Computed values

MACE-MPA-0+D3(BJ) (machine-learned potential) predicts that AlInGa4N6 (Cm) has a polycrystalline shear modulus in the Voigt-Reuss-Hill approximation of 95.43 GPa, a Hill Young's modulus EH of 240.0 GPa, an ω_max(Γ) of the simulation cell of 694.9 1/cm, an excess enthalpy over a mechanical mixture of P31m AlIn5N6 and P31m AlGa5N6 of 8.660 meV atom⁻¹, a Poisson's ratio νH in the Hill approximation of 0.258 and a HV (empirical estimate) of 14.41 GPa.

SevenNet-0 (machine-learned potential) gives tetragonal ordered GaP0.8Sb0.2 (I-4m2) a polycrystalline shear modulus in the Voigt-Reuss-Hill approximation of 24.96 GPa, a Hill Young's modulus EH of 66.45 GPa, an elastic constant C11 of 102.9 GPa, an elastic constant C12 of 42.78 GPa, an elastic constant C13 of 51.16 GPa and an elastic constant C33 of 93.55 GPa.

MACE-MPA-0 (machine-learned potential) predicts that orthorhombic ordered Sn0.25Si0.75 (Fmm2) has a polycrystalline shear modulus in the Voigt-Reuss-Hill approximation of 20.12 GPa, a Hill Young's modulus EH of 54.19 GPa and an enthalpy of mixing ΔH_mix with respect to pure I4/mmm silicon and I4/mmm tin of 97.25 meV atom⁻¹.

MACE-MPA-0 (machine-learned potential) gives trigonal AlInCu2O4 (P-3m1) a polycrystalline shear modulus in the Voigt-Reuss-Hill approximation of 42.76 GPa, a Hill Young's modulus EH of 115.6 GPa, an elastic constant C11 of 172.8 GPa, an elastic constant C12 of 81.48 GPa, an elastic constant C13 of 87.83 GPa and an elastic constant C33 of 378.1 GPa.

PET-OMat-S (machine-learned potential) predicts that orthorhombic ordered Hf0.5Ti0.5B (Pmn2_1) has a polycrystalline shear modulus in the Voigt-Reuss-Hill approximation of 156.5 GPa and a Hill Young's modulus EH of 367.6 GPa.

PET-OMat-S (machine-learned potential) predicts that monoclinic PbSnGe6Te8 (Cm) has a polycrystalline shear modulus in the Voigt-Reuss-Hill approximation of 17.75 GPa, a Hill Young's modulus EH of 44.65 GPa, an ω_max(Γ) of the simulation cell of 170.0 1/cm, an excess enthalpy over a mechanical mixture of Cm SnGe3Te4 and Cm PbGe3Te4 of 0.440 meV atom⁻¹, a Poisson's ratio νH in the Hill approximation of 0.258 and a longitudinal wave speed cL in a polycrystal of 2.971 km/s.

Experiment gives MgSiO3 (Pnma) a shear modulus of 177 GPa (Brillouin scattering). Experiment gives MgSiO3 (phase not stated) a Young's modulus of 90 GPa (ceramic). DFT (PBE) gives monoclinic MgSiO3 (C2/m) a polycrystalline shear modulus in the Voigt-Reuss-Hill approximation of 60.89 GPa and a Hill Young's modulus EH of 162.1 GPa.

PET-MAD-S 1.6 (machine-learned potential) gives trigonal NbTaTiC3 (P3m1) a polycrystalline shear modulus in the Voigt-Reuss-Hill approximation of 161.1 GPa, a Hill Young's modulus EH of 394.0 GPa, an elastic constant C11 of 441.9 GPa, an elastic constant C12 of 113.7 GPa, an elastic constant C13 of 156.0 GPa and an elastic constant C33 of 396.6 GPa.

PET-OMat-S (machine-learned potential) gives chalcopyrite MgGeP2 a polycrystalline shear modulus in the Voigt-Reuss-Hill approximation of 33.29 GPa, a Hill Young's modulus EH of 84.94 GPa, an elastic constant C11 of 100.4 GPa, an elastic constant C12 of 46.32 GPa, an elastic constant C13 of 49.23 GPa and an elastic constant C33 of 80.30 GPa.

In the lab, Pd (Fm-3m) shows a shear modulus of 43 GPa (polycrystal, 298 K, coarse-grained, ultrasonic), a Young's modulus of 121 GPa, a C11 of 227 GPa (cubic, single crystal, 298 K, adiabatic), a C12 of 177.1 GPa (single crystal, 293 K, ultrasonic), a C44 of 71.7 GPa (at room temperature, on a single crystal) and a Poisson's ratio of 0.394 (fcc, 298 K, annealed). DFT (PBEsol) gives fcc Pd a polycrystalline shear modulus in the Voigt-Reuss-Hill approximation of 51.66 GPa, a Hill Young's modulus EH of 143.0 GPa, an elastic constant C11 of 243.7 GPa, an elastic constant C12 of 186.7 GPa, an elastic constant C44 of 76.86 GPa and a Poisson's ratio νH in the Hill approximation of 0.384.

PET-OMat-S (machine-learned potential) predicts that monoclinic ordered Zn0.5Hg0.5S (Cm) has a polycrystalline shear modulus in the Voigt-Reuss-Hill approximation of 22.35 GPa, a Hill Young's modulus EH of 59.42 GPa, a Poisson's ratio νH in the Hill approximation of 0.329, a longitudinal wave speed cL in a polycrystal of 3.864 km/s, an aggregate shear-wave velocity VS of 1.950 km/s and a Debye temperature from elastic constants of 227.9 K.

PET-MAD-S 1.6 (machine-learned potential) predicts that monoclinic Nb3TaGe2Se2 (C2) has a polycrystalline shear modulus in the Voigt-Reuss-Hill approximation of 90.73 GPa, a Hill Young's modulus EH of 228.5 GPa, an ω_max(Γ) of the simulation cell of 301.3 1/cm and an excess enthalpy over a mechanical mixture of Imm2 Nb2GeSe and Imm2 Ta2GeSe of 3.110 meV atom⁻¹.

MACE-MPA-0 (machine-learned potential) predicts that orthorhombic ordered HgS0.5Se0.5 (Pmn2_1) has a polycrystalline shear modulus in the Voigt-Reuss-Hill approximation of 13.11 GPa, a Hill Young's modulus EH of 35.69 GPa, a Poisson's ratio νH in the Hill approximation of 0.361, a longitudinal wave speed cL in a polycrystal of 2.871 km/s, an aggregate shear-wave velocity VS of 1.338 km/s and a Debye temperature from elastic constants of 145.9 K.

DFT (PBE) gives trigonal ordered AlP0.5Sb0.5 (P3m1) a polycrystalline shear modulus in the Voigt-Reuss-Hill approximation of 34.75 GPa, a Hill Young's modulus EH of 87.65 GPa, an elastic constant C11 of 111.1 GPa, an elastic constant C12 of 39.24 GPa, an elastic constant C13 of 29.51 GPa and an elastic constant C33 of 132.4 GPa.

PET-MAD-S 1.6 (machine-learned potential) predicts that monoclinic NbTa2Te6 (C2/m) has a polycrystalline shear modulus in the Voigt-Reuss-Hill approximation of 15.40 GPa and a Hill Young's modulus EH of 38.26 GPa.

In experiments on ZnO (P63mc), the Young's modulus is 123 GPa and the Poisson's ratio is 0.34. In experiments on ZnO (hexagonal, P63mc), the shear modulus is 45 GPa (293 K, polycrystal average from single-crystal data). WC predicts that B3 ZnO has a polycrystalline shear modulus in the Voigt-Reuss-Hill approximation of 37.66 GPa, a Hill Young's modulus EH of 104.3 GPa, an elastic constant C11 of 174.2 GPa, an elastic constant C12 of 139.7 GPa, an elastic constant C44 of 63.12 GPa and a Poisson's ratio νH in the Hill approximation of 0.385.

DFT-LDA predicts that orthorhombic Pb3SnSSe2Te (Pmmm) (remark: doubtful) has a polycrystalline shear modulus in the Voigt-Reuss-Hill approximation of 32.23 GPa, a Hill Young's modulus EH of 81.47 GPa, a Poisson's ratio νH in the Hill approximation of 0.264, a longitudinal wave speed cL in a polycrystal of 3.529 km/s, an aggregate shear-wave velocity VS of 1.998 km/s and a Debye temperature from elastic constants of 220.0 K.

PET-OMAD-S (machine-learned potential) gives hexagonal NbHfN2 (P-6m2) a polycrystalline shear modulus in the Voigt-Reuss-Hill approximation of 138.8 GPa, a Hill Young's modulus EH of 354.2 GPa, an elastic constant C11 of 460.8 GPa, an elastic constant C12 of 166.2 GPa, an elastic constant C13 of 165.2 GPa and an elastic constant C33 of 460.3 GPa.

GFN1-xTB (tight binding) predicts that orthorhombic Al2GaP3 (Imm2) has a polycrystalline shear modulus in the Voigt-Reuss-Hill approximation of 36.94 GPa and a Hill Young's modulus EH of 93.44 GPa.

PET-OMAD-S (machine-learned potential) predicts that rhombohedral InAl3CdMgS8 (R3m) has a polycrystalline shear modulus in the Voigt-Reuss-Hill approximation of 30.90 GPa, a Hill Young's modulus EH of 82.04 GPa, an ω_max(Γ) of the simulation cell of 400.2 1/cm, an excess enthalpy over a mechanical mixture of F-43m MgCdIn4S8 and F-43m MgCdAl4S8 of 9.472 meV atom⁻¹, a Poisson's ratio νH in the Hill approximation of 0.328 and a longitudinal wave speed cL in a polycrystal of 5.844 km/s.

DFT (PBEsol) predicts that rhombohedral In3ScO6 (R3) has a polycrystalline shear modulus in the Voigt-Reuss-Hill approximation of 66.45 GPa, a Hill Young's modulus EH of 176.5 GPa, an elastic constant C11 of 287.4 GPa, an elastic constant C12 of 152.1 GPa, an elastic constant C13 of 117.0 GPa and an elastic constant C33 of 219.2 GPa.

DFT (PBE) gives tetragonal Rh3Pt5 (I4/mmm) a polycrystalline shear modulus in the Voigt-Reuss-Hill approximation of 93.96 GPa, a Hill Young's modulus EH of 250.7 GPa, a Poisson's ratio νH in the Hill approximation of 0.334, a longitudinal wave speed cL in a polycrystal of 4.613 km/s, an aggregate shear-wave velocity VS of 2.303 km/s and a Debye temperature from elastic constants of 311.6 K.

PET-OMat-S (machine-learned potential) predicts that monoclinic Al2Ga2InScN6 (Cm) has a polycrystalline shear modulus in the Voigt-Reuss-Hill approximation of 77.66 GPa, a Hill Young's modulus EH of 199.8 GPa, an ω_max(Γ) of the simulation cell of 711.6 1/cm, an excess enthalpy over a mechanical mixture of Cm ScGa3Al2N6 and Cm ScIn3Al2N6 of 18.51 meV atom⁻¹, a Poisson's ratio νH in the Hill approximation of 0.286 and a longitudinal wave speed cL in a polycrystal of 7.325 km/s.

PET-OMAD-S (machine-learned potential) predicts that Hf3Zr5C2N6 (Pm) has a polycrystalline shear modulus in the Voigt-Reuss-Hill approximation of 145.8 GPa, a Hill Young's modulus EH of 363.0 GPa, an ω_max(Γ) of the simulation cell of 631.7 1/cm, an excess enthalpy over a mechanical mixture of R-3m Hf4CN3 and R-3m Zr4CN3 of 1.477 meV atom⁻¹, a Poisson's ratio νH in the Hill approximation of 0.244 and a longitudinal wave speed cL in a polycrystal of 6.694 km/s.

MACE-MPA-0 (machine-learned potential) gives tetragonal ScMgSe2I (I-4m2) a polycrystalline shear modulus in the Voigt-Reuss-Hill approximation of 12.81 GPa, a Hill Young's modulus EH of 34.50 GPa, an elastic constant C11 of 47.80 GPa, an elastic constant C12 of 23.97 GPa, an elastic constant C13 of 32.65 GPa and an elastic constant C33 of 79.10 GPa.

SevenNet-0+D3(BJ) (machine-learned potential) predicts that trigonal AlGa3As2Sb2 (P3m1) has a polycrystalline shear modulus in the Voigt-Reuss-Hill approximation of 19.03 GPa, a Hill Young's modulus EH of 51.18 GPa, an elastic constant C11 of 79.26 GPa, an elastic constant C12 of 42.83 GPa, an elastic constant C13 of 36.81 GPa and an elastic constant C33 of 105.4 GPa.

MACE-MPA-0 (machine-learned potential) gives triclinic Sn2Ba2Na3KO8 (P1) a polycrystalline shear modulus in the Voigt-Reuss-Hill approximation of 30.04 GPa, a Hill Young's modulus EH of 75.14 GPa, an ω_max(Γ) of the simulation cell of 499.9 1/cm and an excess enthalpy over a mechanical mixture of C2/m K2BaSnO4 and C2/m Na2BaSnO4 of 12.18 meV atom⁻¹.

PET-OMat-S (machine-learned potential) gives cubic CoAl3 (Pm-3m) a polycrystalline shear modulus in the Voigt-Reuss-Hill approximation of 61.90 GPa, a Hill Young's modulus EH of 160.7 GPa, an ω_max(Γ) of the simulation cell of 398.6 1/cm, an enthalpy of mixing ΔH_mix with respect to pure Fm-3m aluminum and Fm-3m cobalt of -226.5 meV atom⁻¹, a Poisson's ratio νH in the Hill approximation of 0.298 and a longitudinal wave speed cL in a polycrystal of 7.091 km/s.

SevenNet-l3i5 (machine-learned potential) gives tetragonal NiCoBaAs2 (I-4m2) a polycrystalline shear modulus in the Voigt-Reuss-Hill approximation of 19.83 GPa, a Hill Young's modulus EH of 53.65 GPa, an elastic constant C11 of 110.5 GPa, an elastic constant C12 of 33.11 GPa, an elastic constant C13 of 49.39 GPa and an elastic constant C33 of 69.46 GPa.

DFT (PBE) gives zinc-blende Si0.5Ge0.5 (F-43m) a polycrystalline shear modulus in the Voigt-Reuss-Hill approximation of 54.44 GPa, a Hill Young's modulus EH of 130.2 GPa, an enthalpy of mixing ΔH_mix with respect to pure Fd-3m germanium and Fd-3m silicon of 29.47 meV atom⁻¹, a Poisson's ratio νH in the Hill approximation of 0.196, a longitudinal wave speed cL in a polycrystal of 6.220 km/s and an aggregate shear-wave velocity VS of 3.824 km/s.

MACE-MPA-0 (machine-learned potential) predicts that orthorhombic ordered Ru2Ge0.5Si0.5 (Pmn2_1) has a polycrystalline shear modulus in the Voigt-Reuss-Hill approximation of 97.83 GPa, a Hill Young's modulus EH of 263.8 GPa and an ω_max(Γ) of the simulation cell of 324.9 1/cm.

PET-MAD-S 1.6 (machine-learned potential) predicts that trigonal SnPdAuIn (P3m1) has a polycrystalline shear modulus in the Voigt-Reuss-Hill approximation of 23.59 GPa, a Hill Young's modulus EH of 65.06 GPa, an elastic constant C11 of 113.6 GPa, an elastic constant C12 of 96.47 GPa, an elastic constant C13 of 56.92 GPa and an elastic constant C33 of 157.3 GPa.